DFT results

## TiNiO3 [R3c]
PBEsol results
remark: not the ground state
volume: 10 Å³/atom
lab value: TiNiO3 (R-3): volume 10.08 Å³/atom (diffraction)

## CaIr₂O₆(10-11) surface [P-31m], 6.6 Å thick layer
r²SCAN results
remark: doubtful
electron affinity (EA): 5.0 eV

## BaNi₃P₂(100) surface [C2/m], 13.2 Å thick layer
PBEsol results
density of states within about 0.2 eV of the Fermi energy: 0.697 states/eV per atom

## CrB-type titanium monoboride(100) surface, 8.1 Å thick layer
rMS-RPBEl results
density of states within about 0.2 eV of the Fermi energy: 0.535 states/eV per atom